DFT results

| formula | space group | case | theory | remark | result | expt. |
|---|---|---|---|---|---|---|
| AgBiCl4 | - | sheet, +4% uniaxial strain along a shortest lattice vector, other dimensions held | PBEsol | - | energy relative to the unstrained cell 5.447 meV/atom; uniaxial stress, positive in tension 0.995 N/m | - |
| Ta3Nb4VN8 (tantalum niobium vanadium nitride) | Cm, No. 8 | -2.4% isotropic strain within the (001) plane | r2SCAN | - | lattice constant a 15.84 Å; lattice constant b 2.858 Å; lattice constant c 7.682 Å; density 10.98 g/cm³; mean distance to the nearest neighbour 2.150 Å; shortest distance from Ta to its first shell of neighbours 2.143 Å | - |
| MnTe | P63/mmc | - | PBE | - | mean Fermi velocity 3.229 10⁵ m/s; largest spin moment on one atom 3.709 μB | ordered moment = 4.62 μB (for Mn, at 2 K, by neutron diffraction, on a single crystal) |
| Fe4Co3Ni intermetallic | P4/mmm, No. 123 | - | PET-OMat-S (machine-learned potential) | - | shear modulus (Hill average) 48.69 GPa; Young's modulus (Hill average) 133.0 GPa; elastic constant C11 181.7 GPa; elastic constant C12 163.6 GPa; elastic constant C13 154.3 GPa; elastic constant C33 180.1 GPa | - |
| NiAs-type magnesium telluride | - | - | revPBE | without LO-TO splitting | top optical phonon 293 cm-1 | - |
| IrNi3Si4 | Pm | - | PBE | - | lattice constant a 5.249 Å; lattice constant b 3.381 Å; lattice constant c 5.824 Å; density 7.723 g/cm³; mean distance to the nearest neighbour 2.325 Å; β of the conventional cell 90.01 ° | - |
| Si5C3 | P-43m, No. 215 | - | PET-OMAD-S (machine-learned potential) | - | lowest optical phonon at the zone centre (negative if imaginary) 236.6 cm⁻¹ | - |
| LuAl3O6 (lutetium aluminum oxide) | R3, No. 146 | - | MACE-MPA-0+D3(BJ) (machine-learned potential) | - | bulk modulus 199 GPa | - |
| MgCoAu intermetallic | Amm2, No. 38 | at 5 GPa | r2SCAN | - | net moment 0.6 μB/atom | - |
| Mg5ZnO6 (magnesium zinc oxide) | Cmmm, No. 65 | at 8 GPa | PBEsol | - | longest distance from Mg to its first shell of neighbours 2.089 Å; change in volume -4.312 % | - |
| Nb2Ti2CN3 | I4/mmm, No. 139 | [110]–[001] shear strain: +1.2% | LDA | - | mean distance to the nearest neighbour 2.132 Å; shortest distance from Nb to its first shell of neighbours 2.144 Å; longest distance from Nb to its first shell of neighbours 2.152 Å | - |
| MgZn7O8 (magnesium zinc oxide) | Pm, No. 6 | - | PBE | - | shortest distance from O to its first shell of neighbours 1.980 Å; longest distance from O to its first shell of neighbours 2.017 Å | - |